Calculated properties

* C3NbTa2V3 (space group P3m1): DFT (PBEsol) G_VRH 103.3 GPa, Young's modulus (Voigt–Reuss–Hill average) 271.3 GPa, elastic stiffness c11 459.7 GPa, elastic stiffness c12 147.6 GPa, elastic stiffness c13 127.9 GPa, elastic stiffness c33 461.1 GPa
* Cu2GeMgSe3Te (space group Cm): SevenNet-l3i5 (machine-learned potential) B0 55 GPa
* InNZr2 (space group P63/mmc): PET-OMat-S (machine-learned potential) (remark: without LO-TO splitting) highest optical phonon frequency at Γ 497 1/cm
* Hg2MgSSe2 (space group P3m1): PET-MAD-S 1.6 (machine-learned potential) E_form -0.67 eV atom⁻¹
* AgAlGeS3Se (space group P1): MACE-MPA-0 (machine-learned potential) B0 34 GPa
* Au2S4SiZn (space group Pmn21): r2SCAN+D4 average high-frequency dielectric constant 6.800, direction-averaged n(0) 2.608
* MoSi2Ta2Zr (space group Fmm2): DFT (PBEsol) (remark: without LO-TO splitting) highest optical phonon frequency at Γ 429 1/cm
* CdIn4La (space group P4/mmm): DFT (PBEsol) E_form -0.21 eV atom⁻¹
* α-Bi2O5Se (space group Aem2), +0.8% biaxial strain in the (100) plane: r2SCAN+D3(BJ) cell volume per atom 16.0 Å³ per atom [experimental value: unstrained Bi2O5Se (Aem2): volume = 15.91 Å³/atom (293 K, diffraction)]
* AgCaNi (space group Imma): DFT (PBEsol) density of states N(E) averaged over approximately EF ± 0.2 eV 0.453 states/eV per atom, G_VRH 35.30 GPa, Young's modulus (Voigt–Reuss–Hill average) 92.92 GPa, polarization-averaged intraband plasma energy 3.650 eV, direction-averaged resistivity scaling figure of merit (ρ0λ) 18.45 10⁻¹⁶ Ω m², ν (Hill average) 0.316
* I6Li2Ti (space group R-3): rVV10 B0 18 GPa
* CHgN2 (space group P21/c), -3% biaxial strain in the (010) plane: HSE06 hybrid DFT calculated electronic band gap 3.05 eV
* SnSiC3 (space group R-3m): HSE06 hybrid DFT calculated electronic band gap 0.00 eV
* BaAlBSnO6 (space group R3): r2SCAN meta-GGA E_form -2.56 eV atom⁻¹
* Li2RbSb (space group Amm2): CAM-B3LYP calculated electronic band gap 3.44 eV
* L12 Al3Ti (space group Pm-3m), -0.5% uniaxial strain along [110]: r2SCAN meta-GGA frequency of the lowest Γ-point optical mode (negative values denote imaginary frequencies) 271.4 1/cm
* 2H-Se2W: PBEsol on HSE06 bands+SOC (remark: doubtful) spherically averaged electron mobility μn (300 K) 202.9 cm2/V·s, electron mobility perpendicular to the c axis at 300 K 200.4 cm2/V·s, c-axis electron mobility μn (300 K) 207.8 cm2/V·s [experimental value: electron mobility = 100 cm²/(V s), electron mobility = 100 cm²/(V s) (2H, in the basal plane, Hall mobility, n-type)]
* Mg2SeTe (space group R-3m), +0.5% uniaxial strain along [1-100]: DFT (PBEsol) frequency of the lowest Γ-point optical mode (negative values denote imaginary frequencies) 76.81 1/cm, directionally averaged lattice thermal conductivity κL at 300 K 2.664 W/(m·K), κL (⊥ c, 300 K) 2.482 W/(m·K), c-axis lattice thermal conductivity at 300 K 3.029 W/(m·K), lattice thermal conductivity (κxx + κyy + κzz)/3 at 300 K with one isotope per element 2.699 W/(m·K)
* AuBaSiZn2 (space group I4mm): DFT (PBEsol) calculated electronic band gap 0.00 eV
* BrF3 (space group Cmc21): MACE-MPA-0+D3(BJ) (machine-learned potential) (remark: doubtful: it relaxed to a cell whose proportions differ from the given one's by over 8%) frequency of the lowest Γ-point optical mode (negative values denote imaginary frequencies) 19.12 1/cm
* Rb2KWS4 (space group I-42m): PET-MAD-S 1.6 (machine-learned potential) E_form -1.16 eV atom⁻¹
* HfRh2Zn (space group P4/mmm): DFT (PBEsol) (remark: without LO-TO splitting) highest optical phonon frequency at Γ 223 1/cm
* Al3In2P5 (space group Imm2): r2SCAN meta-GGA electron band mass 0.34 m_e
* SiTa2 (space group I4/mcm), +2.4% biaxial strain in the (110) plane: OFR2 density of states N(E) averaged over approximately EF ± 0.2 eV 0.559 states/eV per atom, elastic strain energy 22.60 meV atom⁻¹, direction-averaged in-plane stress σip (positive for tension) 9.254 GPa
* CrFe2Pd2 (space group Fmmm): r2SCAN meta-GGA (remark: doubtful) density of states N(E) averaged over approximately EF ± 0.4 eV 0.708 states/eV per atom, spin polarisation in the vicinity of the Fermi level -41.19 %, ω_max(Γ) of the simulation cell 307.5 1/cm, maximum local spin moment 3.234 Bohr magnetons
* As2In5PSb2 (space group Imm2): PET-MAD-S 1.6 (machine-learned potential) cell volume per atom 30.2 Å³ per atom
* AuCa2N (space group R3m): r2SCAN+rVV10 hole eff. mass (directional harmonic avg.) 3.099 m_e
* Li2NaZnF6 (space group Fm-3m): r2SCAN meta-GGA E_form -2.34 eV atom⁻¹
* Mo3N4NbTi4 (space group I4mm): r2SCAN meta-GGA density of states N(E) averaged over approximately EF ± 0.4 eV 0.521 states/eV per atom, ω_max(Γ) of the simulation cell 648.1 1/cm
* InSbF6 (space group C2/m): r2SCAN50 calculated Eg (direct) 7.734 eV
* Al5GaN6 (space group P3m1), -1% uniaxial strain along [0001]: r2SCAN meta-GGA lattice parameter along the a axis 3.109 Å, unit-cell edge length c 15.06 Å, ρ 3.802 g/cm³, average nearest-neighbor distance 1.884 Å, smallest first-neighbour distance of nitrogen 1.870 Å, distance from N to its farthest first-shell neighbor 1.949 Å
* O2Si (space group Cc), -0.8% biaxial strain in the (010) plane: MACE-MPA-0 (machine-learned potential) cell volume per atom 15.6 Å³ per atom [experimental value: unstrained O2Si (Cc): volume = 14.74 Å³/atom (diffraction)]